Computed values

Ti2Ir7 (Fmmm)
functional: SevenNet-l3i5 (machine-learned potential)
remark: without LO-TO splitting
highest Γ-point phonon frequency: 224 cm^-1

NbS2, 2D sheet, uniaxially strained in-plane by +2%, normal to a shortest lattice vector
functional: GFN1-xTB (tight binding)
remark: without LO-TO splitting
highest Γ-point phonon frequency: 351 cm^-1

Fe3Ni7 (C2/m), +4.5% biaxial strain in (001), no Poisson relaxation
functional: r2SCAN
total magnetic moment per atom: 1.46 μB/atom
experiment: unstrained Fe0.3Ni0.7 (alloy, Fm-3m): saturation moment per atom = 1.26 μB (magnetisation)

K5AgAs2 (R-3m), cell parameters taken from Rb5AgAs2
functional: PBEsol
G_Hill: 4.91 GPa
modulus of elasticity (Hill average): 12.87 GPa
C11: 20.11 GPa
C12: 10.36 GPa
C13: 2.09 GPa

TiIrCuAl5 (P3m1)
functional: PBEsol+DMFT
largest local d moment surviving at long times in the paramagnet: 0.215 Bohr magnetons
maximum short-time (τ = 0) d-shell moment: 1.690 Bohr magnetons
quasiparticle mass enhancement 1/Z: 1.119

Ca2FeBiO6 (C2/m)
functional: r2SCAN
remark: not the ground state
total magnetic moment per atom: 0.50 μB/atom

Ba6SnO8 (Fm-3m), +3% equibiaxial strain in (001)
functional: HSE06
mass per unit volume: 5.521 g/cm^3
average nearest-neighbour interatomic distance: 2.428 angstrom
shortest center-to-vertex distance in the Sn coordination polyhedron: 2.142 angstrom
maximum first-shell bond length around tin: 2.178 angstrom
out-of-plane strain ε⊥ for the (001) orientation: -2.180 %

Ta6PdPt (Pm-3), ε_[111] = +1.6%, uniaxial
functional: HSE03
calculated Eg: 0.00 eV

TaV7 (I4/mmm), at 8 GPa
functional: HSE06
mean atomic volume: 13.2 Å3/atom

B6As5Sb (Pm)
functional: HSE06
calculated direct gap Eg,dir: 1.709 eV
directional harmonic mean hole mass ⟨1/mh*⟩⁻¹: 0.242 m_0

Cs2MgPb (Cmcm)
functional: LDA
calculated Eg: 0.00 eV

C18H8N4O2 (C2/m), under 4 GPa
functional: rVV10
lowest ω_opt(Γ) (< 0 if imaginary): 66.17 cm^-1